* wurtzite GaP: PBE+SOC volume 21.2 Å³/atom; vs expt.: GaP (F-43m): volume = 20.24 Å³/atom (diffraction)
* PtZrS4 in P2/m, No. 10, (100)-plane biaxial strain: +0.8%: PBE+D3(BJ) energy relative to the unstrained cell 1.043 meV/atom, mean in-plane stress, positive in tension 1.115 GPa
* antifluorite K2Se in Fm-3m, +1.5% biaxial strain in the (001) plane: HSE06@PBE computed smallest direct gap 3.071 eV
* CuGaS2 in P3m1, -4.5% biaxial strain in the (0001) plane: PBE mean in-plane stress, positive in tension -6.730 GPa
* PbBaF2Br2 in R-3m, No. 166: PBE mean electron mass 0.89 m_e
* ordered In0.6Ga0.4P in R3m, No. 160, (0001)-plane biaxial strain: -4.5%: LDA hole mass (harmonic mean over directions) 0.166 m_e, energy relative to the unstrained cell 49.45 meV/atom, mean in-plane stress, positive in tension -8.185 GPa
* Y3GaSc2N6 in Cm, No. 8: LDA (remark: doubtful: it includes the strain energy of another functional's geometry) energy of formation -1.77 eV/atom
* beta-quartz SiO2, ε_[0001] = +0.5%, uniaxial: PBE+D3 energy relative to the unstrained cell 0.107 meV/atom, uniaxial stress, positive in tension 0.499 GPa
* antifluorite Rh2P: r²SCAN density of states within about 0.2 eV of the Fermi level 0.312 states/eV per atom, mean Fermi velocity 8.781 10⁵ m/s
* Co2PdPtSi4 in Pm, No. 6, ε_[010] = -3%, uniaxial: LAK density of states at the Fermi level 0.266 states/eV per atom
* GeZrO4 in Cmmm: PBEsol hole mass (harmonic mean over directions) 1.686 m_e, shear modulus (Hill average) 107.1 GPa, Young's modulus (Hill average) 276.0 GPa, Poisson's ratio (Hill average) 0.289, longitudinal speed of sound in a polycrystal 7.978 km/s
* TaW in Cmmm, +2.4% biaxial strain in the (001) plane, other dimensions held: EAM (force field) (remark: without LO-TO splitting) top optical phonon 186 cm-1
* ordered CuIn0.25Ga0.75O2 in P-3m1, No. 164, (10-10)-plane biaxial strain: -1%: optB88-vdW mean electron mass 0.51 m_e
* InGa2Al3N6 in P3m1, -2.4% biaxial strain in the (11-20) plane: PBEsol energy relative to the unstrained cell 15.15 meV/atom, mean in-plane stress, positive in tension -8.575 GPa
* BaSrO2 in R-3m: WC mean electron mass 0.53 m_e
* RhVCoO4 in Imma, No. 74: PBE+U energy of formation -1.73 eV/atom
* CrMo6WN8 in Pm, No. 6, (001)-plane biaxial strain: +1%: PBE density of states within about 0.4 eV of the Fermi level 0.467 states/eV per atom
* rocksalt CdO, ε_[110] = -0.8%, uniaxial: PET-OMat-S (machine-learned potential) volume 13.7 Å³/atom; vs expt.: unstrained CdO (Fm-3m): volume = 12.94 Å³/atom (diffraction)
* Ta2NbPS10 in Pmm2, at 1 GPa: PBEsol (remark: doubtful: the cell's symmetry or starting geometry may have kept it from a lower structure) lattice constant a 4.509 Å, lattice constant b 8.544 Å, lattice constant c 7.690 Å, density 4.520 g/cm³, mean distance to the nearest neighbour 2.278 Å, shortest distance from Ta to its first shell of neighbours 2.240 Å
* Nb3ZrN4 in R-3m, No. 166: PET-MAD-S 1.6 (machine-learned potential) energy of formation -1.33 eV/atom
* AlTa in Cmmm, No. 65: PET-OMat-S (machine-learned potential) (remark: doubtful: it relaxed to a cell whose proportions differ from the given one's by over 8%) shear modulus (Hill average) 51.38 GPa, Young's modulus (Hill average) 138.6 GPa, Poisson's ratio (Hill average) 0.348, longitudinal speed of sound in a polycrystal 4.638 km/s, transverse speed of sound in a polycrystal 2.236 km/s, elastic Debye temperature 292.2 K
* VFeS2Se2 in P-6m2, No. 187: optB88-vdW density of states within about 0.2 eV of the Fermi level 0.537 states/eV per atom, spin polarisation near the Fermi level -31.65 %, largest spin moment on one atom 1.249 μB
* MnCdSe2 in C2/m, No. 12, (010)-plane biaxial strain: +0.5%: PBEsol volume 20.8 Å³/atom
* ordered Ba3Sn0.5Si0.5O5 in I-42m, No. 121: rigid-ion Morse (force field) (remark: without LO-TO splitting) top optical phonon 847 cm-1
* Cu4SiP10 in R3m, No. 160: MACE-MPA-0 (machine-learned potential) energy of formation -0.10 eV/atom
* FeMnSc2Si2 in P-4m2, No. 115, at the lattice parameters of La2MnFeSi2: PBEsol mean distance to the nearest neighbour 2.458 Å, mean distance from the Sc site to its 8 nearest neighbours 2.820 Å
* SiGa in F-43m, No. 216: r²SCAN (remark: doubtful: it includes the strain energy of another functional's geometry) energy of formation 0.37 eV/atom
* MgZn3O4 in Amm2, +2.25% uniaxial strain along [001]: PBE lattice constant a 3.268 Å, lattice constant b 7.894 Å, lattice constant c 8.082 Å, density 4.531 g/cm³, mean distance to the nearest neighbour 1.975 Å, shortest distance from O to its first shell of neighbours 1.971 Å
* cubic perovskite CdRbF3: SevenNet-0 (machine-learned potential) shear modulus (Hill average) 22.15 GPa, Young's modulus (Hill average) 58.47 GPa, elastic constant C11 98.91 GPa, elastic constant C12 31.60 GPa, elastic constant C44 16.64 GPa, highest zone-centre vibration of the computed cell 453.0 cm⁻¹; vs expt.: shear modulus = 25.7 GPa (cubic perovskite, 298 K, Hill average of single-crystal elastic constants, ultrasonic pulse), C11 = 109.6 GPa, C12 = 37.3 GPa, C44 = 20.4 GPa
* SnIn in Cmme, No. 67, under an applied pressure of 1 GPa: PBE (remark: without LO-TO splitting) top optical phonon 90 cm-1
* ordered In0.5Al0.5N in I-42d, No. 122, (001)-plane biaxial strain: +1.2%: PBEsol+D3(BJ) volume 12.6 Å³/atom
* TaVN2 in Amm2, +1.6% biaxial strain in the (001) plane: r²SCAN longest distance from N to its first shell of neighbours 2.226 Å, strain normal to the (001) plane -0.845 %